According to revPBE, Na2Mg(CO3)2 [R-3] has an elastic tensor component C33 of 68.7 GPa, an elastic tensor component C44 of 13.2 GPa and an elastic tensor component C66 of 53.2 GPa.
According to r²SCAN, tetragonal CsPb2Br5 [I4/mcm] has an elastic tensor component C33 of 15.5 GPa, an elastic tensor component C44 of 8.7 GPa and an elastic tensor component C66 of 15.6 GPa.
At the PBE+D3 level, Bi4O3(BO3)2 [P21/c] shows an a-axis lattice constant of 11.214 Å, a unit-cell edge length b of 6.572 Å, a unit-cell edge length c of 11.142 Å and an interaxial angle β of 90.38 °.
At the MS2 level, beta-Ga2O3 [C2/m] shows a calculated minimum direct energy gap of 2.47 eV. In experiments on it, the smallest direct gap is 4.9 eV (β, ARPES).
At the r²SCAN level, Nowotny–Juza LiCdP shows a calculated bandgap energy of 1.07 eV. When LiCdP (F-43m) is measured, the band gap is 1.3 eV (half-Heusler).
At the LAK level, KSbSe2 [P-1] (remark: it relaxed far from the starting structure) shows a heat of formation of -0.80 eV atom⁻¹.
At the G0W0@r2SCAN level, hexagonal La2O2S [P-3m1] (on the r2SCAN structure) shows a calculated bandgap energy of 4.79 eV.
According to r2SCAN+D4, manganese niobate [Pbcn] has a m_spin(Mn) of 4.10 Bohr magnetons.
According to GGA-PBEsol, Ta4AlC3 MAX phase (remark: without LO-TO splitting) has a highest Γ-point phonon frequency of 692 cm^-1. When it is measured, the highest zone-centre phonon is 685 cm⁻¹ (α, highest Raman-active mode, E1g, Raman spectroscopy).
At the r²SCAN level, sulvanite (Cu3VS4) shows an a-axis lattice constant of 5.377 Å. In experiments on it, a = 5.391 Å (X-ray diffraction).
At the r2SCAN+rVV10 level, fcc copper shows a bulk elastic modulus of 172 GPa. Experimentally, it has a bulk modulus of 137 GPa (fcc).
At the HSE06+D3 level, rock-salt rubidium chloride [Fm-3m] shows a heat of formation of -2.24 eV atom⁻¹. Experiment gives it a formation enthalpy of -430.5 kJ/mol (298 K, thermochemical table).
At the HSE level, rock-salt lithium bromide (structure relaxed at the r²SCAN level) (remark: on the structure from r²SCAN) shows a high-frequency relative permittivity of 3.24. Experimentally, it has an electronic permittivity of 3.16.
According to B3LYP, thorianite (thoria) (structure relaxed at the r²SCAN level) has a calculated minimum direct energy gap of 6.58 eV. When it is measured, the band gap is 5.4 eV (fluorite (cubic), single crystal, spectroscopic ellipsometry).
At the PBE+D3 level, cuprous chromite [R-3m] shows an average volume per atom of 10.7 A^3/atom. In the lab, it shows a volume of 10.91 Å³/atom (diffraction).
At the SCAN level, cubic barium tin oxide shows an effective isotropic shear modulus μ of 103 GPa, a tensile modulus (isotropic) of 253 GPa, an effective isotropic Poisson ratio of 0.230, an elastic tensor component C11 of 294 GPa, an elastic tensor component C12 of 86.9 GPa and an elastic tensor component C13 of 86.9 GPa. When it is measured, the shear modulus is 99.9 GPa (cubic, ceramic), the Young's modulus is 244 GPa (cubic, ceramic, 298 K, about 95% dense) and the Poisson's ratio is 0.22 (cubic, ceramic).